When Bi3SbTe6 (Pm) (-1.2% uniaxial strain along [100]) is calculated with rev-vdW-DF2, the V/N is 34.2 Å³ per atom. In experiments on PbTiO3 (P4mm), the volume is 12.66 Å³/atom (90 K, diffraction). We ran PET-OMat-S (machine-learned potential) on tetragonal lead titanate and found that its V/N is 14.0 Å³ per atom. When MgBe2As2 (P-3m1) is calculated with SCAN, the V/N is 15.8 Å³ per atom. When AuAgMg2 (Fm-3m) is calculated with PBE+D3(BJ), the V/N is 17.2 Å³ per atom. When ordered InP<sub>0.5</sub>As<sub>0.5</sub> (No. 31) is calculated with SevenNet-0+D3(BJ) (machine-learned potential), the V/N is 26.8 Å³ per atom. Experimentally, unstrained MnTe (Fm-3m) has a volume of 26.73 Å³/atom (diffraction). We ran MACE-MPA-0 (machine-learned potential) on manganese telluride (No. 194) (+3.6% biaxial strain in the (0001) plane) and found that its V/N is 24.5 Å³ per atom. We ran DFT-PBEsol on YSc2In2N5 (C2/m) and found that its V/N is 12.3 Å³ per atom. Measurements on PbSnO3 (Fd-3m) find a volume of 15.39 Å³/atom (diffraction). We ran DFT-PBE on cubic perovskite lead metastannate and found that its V/N is 14.1 Å³ per atom. Experimentally, Fe (Im-3m) has a volume of 11.77 Å³/atom (300 K, diffraction). We ran DFT (LDA) on alpha-iron and found that its V/N is 10.6 Å³ per atom. We ran DFT (LDA) on InSnTe2 (P4/mmm) and found that its V/N is 29.2 Å³ per atom. We ran EAM (force field) on WAl2 (Fm-3m) and found that its V/N is 22.0 Å³ per atom. We ran DFT-PBE on ordered Zr<sub>0.375</sub>Hf<sub>0.125</sub>Ti<sub>0.5</sub>Si (No. 25) and found that its V/N is 16.5 Å³ per atom. We ran PBE+U on CoLi<sub>2</sub>MnO<sub>3</sub> (No. 19) and found that its V/N is 10.9 Å³ per atom. Experimentally, NaI (Fm-3m) has a volume of 33.90 Å³/atom (diffraction). When NaI (Fm-3m) is calculated with revPBE, the V/N is 37.3 Å³ per atom. As measured, WSi2 (I4/mmm) has a volume of 13.48 Å³/atom (diffraction). When hexagonal WSi2 (P6222) is calculated with DFT (LDA), the V/N is 13.2 Å³ per atom. We ran PBE+U on Gd2InSbO7 (Imma) and found that its V/N is 13.6 Å³ per atom. Experimentally, SiC (24-layer polytype, R3m) has a volume of 10.37 Å³/atom (diffraction). We ran DFT-r2SCAN on 4H-silicon carbide (started as P63mc (form 2)) and found that its V/N is 10.3 Å³ per atom. We ran PBE+D3(BJ) on Ca<sub>2</sub>FP (No. 164) and found that its V/N is 22.1 Å³ per atom. Measurements on CdAs2O6 (P-31m) find a volume of 10.91 Å³/atom (293 K, diffraction). We ran PET-OMat-S (machine-learned potential) on cadmium metaarsenate (No. 162) and found that its V/N is 11.6 Å³ per atom. We ran DFT-PBE on Li4SiCO6 (C2) and found that its V/N is 10.6 Å³ per atom. Measurements on Gd2Mn3Sb4S12 (C2/m) find a volume of 22.04 Å³/atom (293 K, diffraction). When Gd2Mn3Sb4S12 (Cm) is calculated with PBE+U, the V/N is 21.9 Å³ per atom. When Co<sub>2</sub>GeS<sub>2</sub>Se (No. 4) (-2.4% biaxial strain in the (010) plane) is calculated with DFT-PBEsol, the V/N is 13.5 Å³ per atom. When ordered Ta<sub>0.5</sub>Nb<sub>0.5</sub>MoP<sub>2</sub> (No. 44) (-1.6% biaxial strain in the (100) plane) is calculated with PET-OMat-S (machine-learned potential), the V/N is 15.0 Å³ per atom. We ran DFT-r2SCAN on CsKMgSe<sub>2</sub> (No. 115) and found that its V/N is 34.3 Å³ per atom. When ordered Sn<sub>0.5</sub>Ge<sub>0.5</sub> (No. 12) (+4.5% biaxial strain in the (010) plane) is calculated with GFN1-xTB (tight binding), the V/N is 20.4 Å³ per atom. We ran DFT-PBEsol on BGaN<sub>3</sub>Sc (No. 164) and found that its V/N is 10.6 Å³ per atom. When Cr<sub>2</sub>GdKO<sub>6</sub> (No. 123) (-1.5% biaxial strain in the (001) plane) is calculated with PET-OMat-S (machine-learned potential), the V/N is 11.2 Å³ per atom. When GeNbO<sub>16</sub>Zr<sub>6</sub> (No. 5) is calculated with MACE-MPA-0 (machine-learned potential), the V/N is 11.5 Å³ per atom. When CoPt3Cu2 (P3m1) (-4.5% biaxial strain in the (11-20) plane) is calculated with DFT-PBEsol, the V/N is 12.8 Å³ per atom. When ordered SnS<sub>0.5</sub>Se<sub>1.5</sub> (No. 164) is calculated with PBE+D3(BJ), the V/N is 23.6 Å³ per atom. We ran DFT-PBEsol on ordered Ba<sub>0.5</sub>Sr<sub>0.5</sub>Si<sub>2</sub> (No. 10) (-0.75% biaxial strain in the (010) plane) and found that its V/N is 23.5 Å³ per atom. When Al3P2As (P3m1) is calculated with DFT-PBE, the V/N is 21.7 Å³ per atom.